Simulation summary

- TiPdSi2 (P21/m), +1.6% biaxial strain in the (100) plane: PBE density of states within about 0.2 eV of the Fermi level 0.354 states/eV per atom, energy relative to the unstrained cell 3.853 meV/atom, mean in-plane stress, positive in tension 2.625 GPa
- Au4In3Sn (Pmm2), -3% isotropic strain within the (010) plane: PBE (remark: doubtful: the k-mesh, or the interpolation on it, may be too coarse) density of states within about 0.2 eV of the Fermi level 0.323 states/eV per atom
- ZrNbSi2 (Pmc2_1): MACE-MPA-0 (machine-learned potential) volume 16.5 Å³/atom
- Li3AsO4 (lithium arsenate) (I4/mmm): PBE formation energy -1.61 eV/atom [measured: Li3AsO4 (Pmn21): formation enthalpy -1702 kJ/mol, or -2.205 eV/atom (298 K, Barin's thermochemical tables)]
- Mo3WS8 (Imm2): LDA hole mass (harmonic mean over directions) 0.735 m_e
- HfS2 (hafnium disulfide) (P6_3mc): HSE06@PBE calculated band gap 2.04 eV [measured: HfS2 (C6): band gap 1.96 eV (indirect)]
- TaNbS2Te2 (P3m1): r²SCAN+D3(BJ) density 7.048 g/cm³, mean distance to the nearest neighbour 2.578 Å, lattice constant a 3.501 Å, lattice constant c 13.16 Å, mean distance from the Nb site to its 6 nearest neighbours 2.635 Å
- CrTa (Cmmm): MACE-MPA-0 (machine-learned potential) volume 15.0 Å³/atom
- FePt3B4 (Cm): PBEsol density 14.14 g/cm³, mean distance to the nearest neighbour 2.008 Å, lattice constant a 6.827 Å, lattice constant b 6.351 Å, lattice constant c 3.916 Å, β of the conventional cell 108.9 °
- InGaPAs (Pmm2), +1% isotropic strain within the (100) plane: PW91 volume 25.4 Å³/atom
- Al6P3As2Sb (C2), +1.2% shear strain between [010] and [001]: PBE electron effective mass 0.28 m_e
- AlCu (R-3m), [0001] axis strained uniaxially by +1.5%: PBE density of states within about 0.2 eV of the Fermi level 0.325 states/eV per atom, mean Fermi velocity 9.369 10⁵ m/s, energy relative to the unstrained cell 1.850 meV/atom
- YAu2Cd (Fm-3m): MS2 (remark: doubtful: it includes the strain energy of another functional's geometry) formation energy -0.70 eV/atom
- AlBN2 (P3m1), -4.5% (0001) biaxial strain, out-of-plane dimension fixed: PBE (remark: without LO-TO splitting) highest zone-center phonon 1189 cm-1
- NbMnCoAl (F-43m), -0.5% biaxial strain in the (001) plane: PBEsol energy relative to the unstrained cell 0.880 meV/atom, mean in-plane stress, positive in tension -2.091 GPa
- CaPbRu2O6 (Imm2), at the lattice parameters of SrPbRu2O6: PBE density of states within about 0.2 eV of the Fermi level 0.590 states/eV per atom, spin polarisation near the Fermi level -37.67 %, largest spin moment on one atom 1.234 μB
- K2TaNbO6 (P4mm), [100] axis strained uniaxially by +0.75%: PET-MAD-S 1.6 (machine-learned potential) volume 13.0 Å³/atom
- Sc2AsPO8 (I-4m2): HSE06 calculated smallest direct gap 5.782 eV
- Al3B3N4Sb2 (P3m1): TPSS (remark: doubtful: it includes the strain energy of another functional's geometry) formation energy 0.06 eV/atom
- Al2BN3 (P6_3mc), at a pressure of 12 GPa: PBEsol volume 8.6 Å³/atom
- HfTaSe4, atomically thin sheet, uniaxially strained in-plane by -1%, normal to a shortest lattice vector: PBE transverse strain in the plane 0.197 %
- zinc-blende InSb (F-43m), +1% uniaxial strain along [001]: PBE calculated band gap 0.00 eV [measured: unstrained InSb (sphalerite, F-43m): band gap 0.17 eV (300 K, direct)]
- SrCo2 (Fd-3m): LDA formation energy 0.37 eV/atom
- CoAlO3 (R-3): MS2 (remark: doubtful) hole mass (harmonic mean over directions) 3.881 m_e
- NaBaCoF6 (Cc): r2SCAN largest spin moment on one atom 3.250 μB
- VBr2 (vanadium(II) bromide) (P-3m1), at the lattice parameters of VI2: r2SCAN largest spin moment on one atom 2.599 μB
- Sn (Fm-3m): PBE bulk modulus 46 GPa [measured: Sn (β, I41/amd): bulk modulus 58.2 GPa (293 K)]
- K3TaNb2O9 (P4/mmm): PBEsol volume 12.7 Å³/atom
- diamond (carbon): optB86b-vdW (remark: without LO-TO splitting) highest zone-center phonon 1292 cm-1 [measured: highest zone-centre phonon 1332 cm⁻¹ (diamond, single crystal, Raman)]
- Sr3Ru2O7 (I4/mmm): r²SCAN+rVV10 density of states within about 0.4 eV of the Fermi level 0.260 states/eV per atom, spin polarisation near the Fermi level -79.17 %, largest spin moment on one atom 1.454 μB
- In3NPAs (P3m1): PET-OMat-S (machine-learned potential) shear modulus (Hill average) 26.90 GPa, Young's modulus (Hill average) 70.63 GPa, elastic constant C11 96.85 GPa, elastic constant C12 42.51 GPa, elastic constant C13 41.05 GPa, elastic constant C33 126.0 GPa
- Na2TaSbO6 (R-3): PBE calculated band gap 2.73 eV